Calculated properties

At the MACE-MPA-0 (machine-learned potential) level, AgCu6In5 (No. 156) (under 8 GPa) shows an average volume per atom of 16.8 Å^3/atom.
At the non-SCC DFTB (tight binding) level, SiO2 (P6422) (+0.75% uniaxial strain along [1-100]) shows an average volume per atom of 13.1 Å^3/atom. When unstrained SiO2 (P6222) is measured, the volume is 13.23 Å³/atom (diffraction).
According to r²SCAN, K3Sb (P63/mmc) (at 2 GPa) has an average volume per atom of 38.3 Å^3/atom. When K3Sb (P63/mmc) at ambient pressure is measured, the volume is 42.02 Å³/atom (diffraction).
At the rev-vdW-DF2 level, MoPt2Se8Ta (No. 187) (under uniaxial strain of -1.6% in the [1-100] direction) shows an average volume per atom of 21.1 Å^3/atom.
At the GFN1-xTB (tight binding) level, Al2As3Ga2P (No. 8) shows an average volume per atom of 22.5 Å^3/atom.
According to MACE-MPA-0 (machine-learned potential), silver chromium disulfide (No. 12) ((001) plane strained biaxially by +2.4%) has an average volume per atom of 20.5 Å^3/atom. As measured, unstrained AgCrS2 (R3m) has a volume of 18.11 Å³/atom (diffraction).
According to LDA, caesium fluoride (No. 194) has an average volume per atom of 29.6 Å^3/atom. In experiments on CsF (Fm-3m), the volume is 27.11 Å³/atom (diffraction).
According to revPBE, CdPb3S4 (No. 47) has an average volume per atom of 26.2 Å^3/atom.
At the LDA level, strontium titanium oxide (No. 38) (under uniaxial strain of -1.5% in the [001] direction) (remark: doubtful) shows an average volume per atom of 11.4 Å^3/atom. As measured, unstrained SrTiO3 (Pm-3m) has a volume of 11.91 Å³/atom (diffraction).
At the PBEsol level, AlH2ScTe2 (No. 25) shows an average volume per atom of 16.8 Å^3/atom.
At the r²SCAN level, CdHgS5Zn3 (No. 160) shows an average volume per atom of 21.9 Å^3/atom.
According to LDA, CsNa4 (Immm) has an average volume per atom of 44.4 Å^3/atom.
According to PBE, InS (I4/mcm) has an average volume per atom of 26.3 Å^3/atom. In the lab, InS (Pnnm) shows a volume of 23.29 Å³/atom (diffraction).
According to GFN1-xTB (tight binding), SnSi4 (R-3m) (+1.2% biaxial strain in the (10-10) plane) has an average volume per atom of 24.0 Å^3/atom.
At the GFN1-xTB (tight binding) level, RuCoNi2Si8 (Cmmm) (+0.75% biaxial strain in the (001) plane) shows an average volume per atom of 14.9 Å^3/atom.
At the r2SCAN+rVV10 level, CuAu-I ordered As2GaIn (under 1.5 GPa) shows an average volume per atom of 24.7 Å^3/atom.
At the PBEsol level, lead zirconium oxide (No. 38) ((010) plane strained biaxially by -1.6%) shows an average volume per atom of 14.2 Å^3/atom. In experiments on unstrained PbZrO3 (Amm2), the volume is 14.36 Å³/atom (diffraction).
According to SevenNet-l3i5 (machine-learned potential), SiSn (Cm) (-1% uniaxial strain along [010]) has an average volume per atom of 27.1 Å^3/atom.
According to LAK, CdPt3 (No. 221) has an average volume per atom of 17.1 Å^3/atom.
At the PBEsol level, Ca3O8PSb (No. 160) shows an average volume per atom of 13.0 Å^3/atom.
According to GFN1-xTB (tight binding), rock salt titanium monocarbide (under 8 GPa) has an average volume per atom of 9.5 Å^3/atom. In the lab, TiC (Fm-3m) at ambient pressure shows a volume of 10.13 Å³/atom (diffraction).
According to PBEsol, CNbV (No. 156) has an average volume per atom of 12.3 Å^3/atom.
At the PBEsol level, Nb3O8Ti (No. 71) shows an average volume per atom of 11.3 Å^3/atom.
At the rev-vdW-DF2 level, AlB5Sb6 (No. 6) shows an average volume per atom of 20.1 Å^3/atom.
At the r²SCAN level, GaIn3S4 (No. 97) (under 0.5 GPa) shows an average volume per atom of 24.1 Å^3/atom.
At the PET-OMat-S (machine-learned potential) level, BiZr3 (No. 194) shows an average volume per atom of 23.1 Å^3/atom.
At the r²SCAN level, GeNiPd5Si2 (No. 38) shows an average volume per atom of 14.0 Å^3/atom.
According to r²SCAN, B1 yttrium monoselenide (under 1 GPa) has an average volume per atom of 23.6 Å^3/atom. When YSe (Fm-3m) at ambient pressure is measured, the volume is 23.76 Å³/atom (diffraction).
At the PBEsol level, BaO6SnSrTi (No. 216) shows an average volume per atom of 13.0 Å^3/atom.
At the PBE level, AlN5Sc4 (No. 166) ((0001) plane strained biaxially by +2%) shows an average volume per atom of 11.2 Å^3/atom.
According to PBE+D3(BJ), S4SnTi (No. 164) ((0001) plane strained biaxially by +1.6%) has an average volume per atom of 20.9 Å^3/atom.
According to LDA, Al3O6Y (No. 146) has an average volume per atom of 9.4 Å^3/atom.